First-principles data

compound & symmetry & system & theory & result & experiment \\
\hline
monoclinic silicon(IV) oxide & No. 3 & - & hybrid DFT (HSE06) & calculated least direct gap 7.67 eV & SiO2 (P42/mnm): optical gap 8.75 eV (single crystal, 290 K, optical absorption threshold) \\
Ti2Fe3Si & P63/mmc & - & DFT (r2SCAN) & volume 12.9 Å³/atom & - \\
orthorhombic dicobalt nitride & No. 65 & double counting: fixed, bands: pbesol, kelvin: 600 & PBEsol+DMFT at 600 K with a fixed double counting, paramagnetic & paramagnet's gap by DMFT 0.0 eV; mass enhancement by DMFT 2.18; electronic heat capacity coefficient γ by DMFT, per formula unit 27.4 mJ/(mol K²); paramagnet's largest lasting local moment along one axis by DMFT 0.65 μB; largest instantaneous local moment along one axis by DMFT 1.57 μB & - \\
perovskite-type rubidium niobate & No. 38 & - & DFT (r2SCAN) & bulk modulus 94 GPa & - \\
cubic Mn$_{14}$CoGe(110) surface & No. 221 & - & DFT (r2SCAN) & surface energy 1.49 J/m2 & - \\
tetragonal ThFeSi & No. 129 & - & DFT (r2SCAN) & net magnetic moment 0.00 μB/atom & - \\
monoclinic SrGa$_{2}$Ge$_{2}$O$_{8}$ & No. 14 & - & DFT (r2SCAN) & bulk modulus 71 GPa & - \\
Ti2CO2 & Pmn21 & - & r2SCAN+rVV10 & density 4.51 g/cm³; cohesive energy 7.00 eV/atom; states at Fermi level 0.047 per eV per atom & - \\
Mn2NiCu & I4/mmm & double counting: fixed, bands: r2scan, kelvin: 600 & r2SCAN+DMFT at 600 K with a fixed double counting & magnetic ions' share of the states at the poorer edge of the gap by DMFT, taken as 0 if there is no gap or a wide band sets it 0.00 %; mean lasting moment of the Mn atoms by DMFT 3.12 μB & - \\
tetragonal FeSc$_{2}$RuTe$_{6}$ & No. 123 & - & r2SCAN+rVV10 & formation energy -0.51 eV/atom & - \\
monoclinic ZnCr$_{2}$O$_{2}$(PO$_{4}$)$_{2}$ & No. 14 & - & r2SCAN+U & formation energy -2.20 eV/atom & - \\
triclinic Hf$_{9}$Zr$_{5}$Ge$_{2}$O$_{32}$ & No. 1 & - & hybrid DFT (HSE06) & calculated least direct gap 5.32 eV; density 8.11 g/cm³; energy above competing phases 36 meV/atom & - \\
Cu2O3 & C2/m & - & DFT (r2SCAN) & calculated band gap 0.00 eV & - \\
T1-pentamolybdenum trisilicide(321) surface & - & - & DFT (r2SCAN) & work function 4.39 eV & - \\
SrNi3B3 & P-1 & - & DFT (r2SCAN) & formation energy -0.33 eV/atom & - \\
hexagonal CrFeAs & No. 189 & - & DFT (r2SCAN) & largest atomic moment 3.45 μB; magnetisation 0.31 T; size of the spin polarisation at Fermi level 60 %; lead of parallel spins over the best other order -109 meV per magnetic atom & ordered moment 0.89 μB (single crystal, for Cr, 2.5 K, single-crystal neutron diffraction) \\